DFT results

SrZn5 [P6/mmm, hexagonal] by r²SCAN, harmonic -> r2SCAN-calculated lowest optical vibrational frequency at Γ (minus sign for imaginary modes) 94 cm⁻¹, largest vibrational wavenumber at the Brillouin-zone centre (r2SCAN, LO shift omitted) 213 cm⁻¹, lowest r2SCAN vibrational frequency among modes that double the unit cell (negative for an imaginary mode) 53 cm⁻¹, r²SCAN minimum phonon frequency (negative if imaginary, otherwise set to 0) 0 cm⁻¹, maximum phonon wavenumber at the r2SCAN level 222 cm⁻¹, r²SCAN mean phonon frequency 122 cm⁻¹
(10-10)-oriented Zn4InGaO7 surface [P63/mmc, hexagonal] by r2SCAN -> ionization energy 5.58 eV
Nb2Ru3Cd [P4/mmm] by anisotropic Eliashberg theory in r²SCAN -> superconducting transition temperature from anisotropic Eliashberg theory in r2SCAN, including any correction for spin-orbit coupling 0.0 K
ZrTe2O8 [C2/c] by r2SCAN -> bulk modulus 155 GPa
Pr3In2Sn3 [Cmcm, orthorhombic] by r2SCAN (remark: 4f levels left out) -> calculated band gap 0.00 eV
spinel tin nitride [Fd-3m, cubic] by r2SCAN -> bulk modulus 187 GPa [experimental value: bulk modulus = 149 GPa (γ, spinel, equation of state)]
Ba2UN3 [Cmme, orthorhombic] by Meep, on r²SCAN with the gap of HSE06 -> wire-grid extinction ratio (ER) at λ = 193 nm 38.2 dB, transmission of the wire grid at 193 nm 28 %
YSc3S6 [P21/m, monoclinic] by phonons at Γ and the response to a field (r²SCAN+rVV10) -> AMSET input static dielectric constant ε0 18.2, effective polar optical phonon energy ħω_po 45 meV
MgPt7 [Fm-3m] by r2SCAN -> E_form -0.35 eV/atom [experimental value: formation enthalpy = -211.2 kJ/mol (powder, 298 K, solution calorimetry in liquid tin)]
(0001)-oriented Ta3N surface [P6322, hexagonal] by r2SCAN -> surface energy 2.76 J/m2
Ti5Tl [R32, rhombohedral] by r2SCAN -> magnetic moment per atom 0.00 μ_B/atom
YbAu2 [I4/mmm, tetragonal] by r2SCAN -> volume per atom 20.8 Å3/atom [experimental value: volume = 19.54 Å³/atom (diffraction)]
WMn2B4 [Immm] by r2SCAN -> bulk modulus 274 GPa
A-site-ordered perovskite SrCu3Sn4O12 by r²SCAN+U -> four-phonon contribution to the total scattering rate of heat-carrying phonons at 300 K (BTE, r2SCAN+U) 5.1 %
PbSb2Te4 [R-3m, rhombohedral], temperature: 600, bands: hse06, doping: 20 by Boltzmann transport at a constant relaxation time (r²SCAN's bands fitted to HSE06's, with spin-orbit coupling) -> constant-relaxation-time thermoelectric power for 10²⁰ holes/cm³ at 600 K 171 μV K⁻¹, hole m*_cond at p = 10²⁰ cm⁻³ and 600 K 0.28 m0, Nv*K* for holes (p = 10²⁰ cm⁻³, T = 600 K) 4.9, p-type power factor maximised over carrier concentration at 600 K for a 10 fs scattering time 31.6 μW/(cm K²), p-type PF_max (best axis, 600 K, τ = 10 fs) 35.3 μW/(cm K²), p-type power factor anisotropy at 600 K (best-axis peak over worst-axis value at the same doping) 1.4
zinc-blende GaAs [F-43m] by r²SCAN+rVV10 -> CB to CB+1 separation ΔE at the CBM k-point 3.00 eV, minimum splitting between the top two valence bands near the VBM 0.00 eV, effective hole mass mh* along the direction of smallest mass 0.35 m0, mh* along the heaviest direction 0.35 m0, splitting between the spin-up and spin-down valence band maxima 0.00 eV, splitting between the top two valence bands at the VBM 0.00 eV [experimental value: hole mass = 0.47 m_e (averaged mass)]
(1 1 6)-oriented Mn3Co4Al surface [I4/mmm, tetragonal] by r2SCAN -> surface energy 2.42 J/m2
Ag2Cl3 [R-3c, rhombohedral] by r²SCAN+rVV10 -> ρ 4.77 g/cc, decomposition energy (negative if stable) 21 meV per atom, E_coh 2.67 eV/atom, total density of states (TDOS) at EF 0.66 per eV per atom
(1 0 0)-oriented CaAuGa surface [Pnma, orthorhombic] by PBEsol -> surface energy 1.04 J/m2
Y3PdAl3Si2 [P-62m, hexagonal] by r2SCAN -> bulk modulus 99 GPa
Sc3Sb2Te [Immm, orthorhombic] by r²SCAN+rVV10 -> magnetic moment per atom 0.00 μ_B/atom
dicalcium cuprate [Immm, orthorhombic] by r²SCAN+U (remark: without scattering by spins) -> lattice thermal conductivity along the a axis at 300 K from the Boltzmann transport equation with r2SCAN+U 8.74 W/(m·K), κ_lat,b (300 K, BTE, r²SCAN+U) 11.34 W/(m·K), c-axis lattice thermal conductivity at 300 K from the Boltzmann transport equation with r2SCAN+U 9.04 W/(m·K), largest principal value of the r2SCAN+U BTE lattice thermal conductivity tensor at 300 K 11.34 W/(m·K), average lattice thermal conductivity of the isotopically pure crystal at 300 K (BTE, r2SCAN+U) 9.83 W/(m·K)
HZO [P-1, triclinic] by r2SCAN -> volume per atom 11.6 Å3/atom
CuGeO3 [P21/c] by r²SCAN+U -> ρ 5.98 g/cc, decomposition energy (negative if stable) 61 meV per atom [experimental value: CuGeO3 (Pmma): density = 5.11 g/cm³]
Tc2RuAl2B2 [Cmmm, orthorhombic], spin-orbit: if heavy by r2SCAN -> logarithmic moment ω_log of the Eliashberg spectral function at the r2SCAN level, after any spin-orbit correction 27.0 meV, intrinsic London penetration depth from r²SCAN, with any correction for spin-orbit coupling 57 nm, intrinsic coherence length ξ0 (r²SCAN, SOC-corrected where applicable) 3806 nm, electron–phonon coupling constant times mean square phonon energy (r2SCAN, including any spin–orbit correction) 392 meV², clean-limit depairing current density 0.83 MA/cm²
maslovite (BiPtTe) by r2SCAN -> ρph(300 K) along the best-conducting direction (r2SCAN) 34.93 micro-ohm cm, resistivity anisotropy ρ_max/ρ_min (r2SCAN) 1.00, r2SCAN electron-phonon resistivity at 77 K in the Ziman approximation 7.39 micro-ohm cm, temperature coefficient of the phonon-limited resistivity at 300 K in r2SCAN 0.343 % per K, electron transport lifetime τtr at 300 K (Drude model, r2SCAN) 9.4 fs, unscreened plasma frequency ωp from the r²SCAN functional 3.85 eV
Hg5O2F5 [C2/m, monoclinic] by r²SCAN+rVV10 -> bulk modulus 85 GPa
Cd3PI3 [Cmc21, orthorhombic] by at 0 K, r²SCAN -> max. clamped EO coefficient rij 8.06 pm/V, clamped Pockels figure of merit n³r maximised over direction 93.5 pm/V, maximum ratio of clamped n³r to the dielectric constant in the field direction 9.43 pm/V
PbAl4O7 [C2/c, monoclinic] by HSE06 -> calculated minimum direct band gap 5.12 eV
TaSbO5 [C2/c, monoclinic], start: r²SCAN by G0W0 from r²SCAN -> smallest direct energy gap from single-shot GW with r²SCAN orbitals and eigenvalues 5.20 eV, r2SCAN-based G0W0 direct–fundamental gap difference 0.35 eV
Ba2Ga3Sn [Pmm2] by r2SCAN -> bulk modulus 42 GPa
double perovskite Ca2AlNbO6 by r2SCAN -> calculated band gap 4.01 eV